HSE06 gives B2AlInPAs3 (space group Cm, monoclinic) a volume of 18.7 Å³ per atom.
LDA predicts that YCu2Al3 (space group P6/mmm, hexagonal) has a lowest optical phonon at the zone centre (negative if imaginary) of 131.3 cm⁻¹.
HSE06 predicts that Ni2In2Sb (space group P-3m1, trigonal) has a bulk modulus of 101 GPa.
r²SCAN+SOC gives Rb2TeO3 (space group P321) (-1.5% biaxial strain in the (0001) plane) a calculated band gap of 3.88 eV.
PBEsol predicts that ordered In0.5Ga0.5As0.5Sb0.5 (space group Pmm2, orthorhombic) (ε_[100] = -1.5%, uniaxial) has a lowest optical phonon at the zone centre (negative if imaginary) of 30.56 cm⁻¹.
optB88-vdW predicts that CdI2-type silicon(IV) sulfide (ε_[11-20] = +2.25%, uniaxial) has a lowest optical phonon at the zone centre (negative if imaginary) of 228.4 cm⁻¹.
r2SCAN gives CsICl2 (space group R-3m) a lattice constant a of 6.350 Å, a lattice constant c of 12.46 Å, a density of 3.785 g/cm³, a mean distance to the nearest neighbour of 2.838 Å and a mean distance from Cs to its 8 nearest neighbours of 3.691 Å. As measured, it has a = 6.326, c = 12.212 Å (diffraction) and a density of 3.86 g/cm³.
PBEsol predicts that NbCu5 (space group F-43m, cubic) has a Drude plasma energy (mean over directions) of 2.127 eV, a resistivity times mean free path, ρλ (mean over directions) of 25.53 10⁻¹⁶ Ω m², a Poisson's ratio (Hill average) of 0.310, a longitudinal speed of sound in a polycrystal of 5.587 km/s, a transverse speed of sound in a polycrystal of 2.929 km/s and an elastic Debye temperature of 420.6 K.